At the PET-OMAD-S+D3(BJ) (machine-learned potential) level, GaAl4P5 (Imm2) shows a frequency of the lowest Γ-point optical mode (negative values denote imaginary frequencies) of 84.90 1/cm.
At the vdW-DF-cx level, a 2D sheet of orthorhombic lead tin oxide PbSnO2 (Pmma, No. 51) (1 layer thick) shows a computed energy band gap of 2.67 eV.
According to MEAM (force field), monoclinic CoCu intermetallic (C2/m, No. 12) (remark: without LO-TO splitting) has a top zone-centre optical mode of 262 1/cm.
According to DFT (PBE), a (100) slab of D022 Pd3In (8.2 Å slab) has a DOS near EF (about ±0.2 eV) of 0.556 states/eV per atom.
Measurements on MgZnO2 (alloy, P63mc) find a band gap of 4.5 eV (film). At the BLYP+D3(BJ) level, MgZnO2 (R3m) (under +3% of biaxial strain in the (0001) plane ({111} on the underlying cubic axes)) shows a computed max. energy gap near EF of 1.799 eV and a computed energy gap between occupied and unoccupied states of 1.799 eV.
According to DFT (r2SCAN), the (11-20) surface of ScGaZnO4 (R3m) (8.2 Å film) has an electron affinity of 3.00 eV.
At the DFT-LDA level, hexagonal HfZr intermetallic (P-6m2, No. 187) shows a DOS near EF (about ±0.2 eV) of 0.941 states/eV per atom and a mean magnitude of the group velocity on the Fermi surface of 3.012 10⁵ m/s.
At the DFT (PBEsol) level, orthorhombic CuSn4 intermetallic (Ccce, No. 68) shows a DOS near EF (about ±0.2 eV) of 0.431 states/eV per atom.
According to DFT (PBE), a (100) slab of tetragonal sodium aluminum germanide NaAlGe (P4/nmm, No. 129) (8.4 Å slab) has a computed energy band gap of 0.00 eV.
At the rev-vdW-DF2 level, SnPtS4 (C2/m) shows a formation energy from the elements of -0.51 eV per atom.
According to PBE+D3, a (100)-cut slab of Sr4As2O (ca. 7 Å thick, in the ordered crystal's own setting, outermost Sr sites occupied by Pb) has a workfunction of 3.31 eV.
At the DFT (PBEsol) level, cubic NiCu intermetallic (Pm-3m, No. 221) shows an a-axis lattice constant of 2.789 Å, a ρ of 9.361 g cm⁻³, a mean nearest-neighbour (NN) spacing of 2.415 Å and a shortest interatomic distance of 2.415 Å.